Simulation summary

[WC] ordered Hf0.5Zr0.5Au in P4mm, #99: volume = 19.3 Å3/atom
[LDA] RbLiZrF6 in P312: volume = 15.5 Å3/atom
[PET-OMAD-S (machine-learned potential)] orthorhombic zirconium(IV) molybdate, +1% uniaxial strain along [010]: volume = 18.1 Å3/atom; vs experiment: unstrained ZrMo2O8 (Pmn21): volume 17.87 Å³/atom (diffraction)
[r²SCAN+D3(BJ)] Hf2SSe2Te in P3m1, #156: volume = 25.8 Å3/atom
[SevenNet-l3i5 (machine-learned potential)] Fe3PdB2 in Fmm2, #42: volume = 9.8 Å3/atom
[r2SCAN] CsK4CuO2Se in P4/mmm, #123, -1.5% uniaxial strain along [001]: volume = 28.9 Å3/atom
[r2SCAN] AuInSn in F-43m: volume = 24.4 Å3/atom
[HSE06] Al3GaSb2Bi2 in Fmm2, #42, -2% uniaxial strain along [010]: volume = 30.3 Å3/atom
[B1WC] Sc5AgSe8 in F-43m: volume = 24.6 Å3/atom
[r2SCAN] CsCl-type PdLi in Pm-3m, #221: volume = 13.0 Å3/atom; vs experiment: volume 13.19 Å³/atom (diffraction)
[PET-OMAD-S (machine-learned potential)] Heusler YPd2In: volume = 18.7 Å3/atom
[r2SCAN] PdAu2Zn2 in R-3m, -1.5% biaxial strain in the (0001) plane: volume = 15.3 Å3/atom
[HSE06+D3(BJ)] vanadium(IV) sulfide in P63/mmc, #194: volume = 16.3 Å3/atom
[r2SCAN] ordered Hg0.4Zn0.6S in R3m, #160: volume = 22.0 Å3/atom
[MS0] Al3B2As5 in Imm2, #44: volume = 19.0 Å3/atom
[rVV10] NbZrS3Te in P3m1: volume = 23.4 Å3/atom
[HISS] Na4Au2PBi in Amm2, #38: volume = 24.6 Å3/atom
[PET-OMat-S (machine-learned potential)] AgCr4NiS8 in F-43m: volume = 17.5 Å3/atom
[HSE06] KNaCa2Br6 in R3: volume = 33.8 Å3/atom
[r2SCAN] Ag2RaSiS4 in I-42m, #121: volume = 23.8 Å3/atom
[PBEsol] Ag4SnSb in P4/mmm, #123, +0.5% biaxial strain in the (110) plane: volume = 19.6 Å3/atom
[rVV10] Mg2TiRh4In in P4/mmm: volume = 15.7 Å3/atom
[PET-OMat-S (machine-learned potential)] half-Heusler ZrRuTe, +2.4% uniaxial strain along [111]: volume = 21.2 Å3/atom
[PBEsol] Cd6S3Se2Te in P3m1: volume = 27.3 Å3/atom
[optB88-vdW] Ge5C3 in I-42m, #121: volume = 15.1 Å3/atom
[r2SCAN] CuPdIn in C2/m, #12: volume = 15.7 Å3/atom
[SevenNet-0 (machine-learned potential)] MgY2SiO6 in I4/m: volume = 10.5 Å3/atom
[r2SCAN] Sr4Zr3PbO12 in Im-3m: volume = 14.4 Å3/atom
[PET-MAD-S 1.6 (machine-learned potential)] In5P3As2 in R3m: volume = 26.8 Å3/atom
[OFR2] BaCuSn in P-6m2, #187: volume = 29.1 Å3/atom
[PBEsol+D3(BJ)] RbKHgSe in I-4m2: volume = 29.1 Å3/atom
[HSE06] Fe2BiSbO8 in Immm, #71: volume = 11.5 Å3/atom